In experiments on YGa2 (P6/mmm), the volume is 21.10 Å³/atom (diffraction). Calculations on YGa2 (space group Fd-3m) with BEEF-vdW yield a cell volume per atom of 19.9 Å³/atom.

Calculations on monoclinic Sn2Ca4SrBa3Si2 (space group Pm) (1:1 superlattice) with DFT-PBEsol yield a cell volume per atom of 33.7 Å³/atom.

Calculations on orthorhombic NbTi3 (space group Pmmn) with DFT-PBEsol yield a cell volume per atom of 16.8 Å³/atom.

Calculations on trigonal Ga2Ti4GeC (space group P-3m1) (1:1 superlattice) with DFT-PBEsol yield a cell volume per atom of 14.7 Å³/atom.